First-principles data

Calculations on M'-type yttrium tantalate with DFT (PBEsol) yield a cell volume per atom of 12.1 Å3/atom. In the lab, YTaO4 (P2/c) shows a volume of 12.25 Å³/atom (diffraction).
With DFT (PBEsol), we obtain for Ga₅AlP₆ in #6 (+1.5% biaxial strain in the (001) plane) a cell volume per atom of 20.6 Å3/atom.